DFT results

wurtzite CdS in P63mc
functional: r2SCAN
average volume per atom: 25.5 Å³/atom
measured: volume 25.12 Å³/atom (diffraction)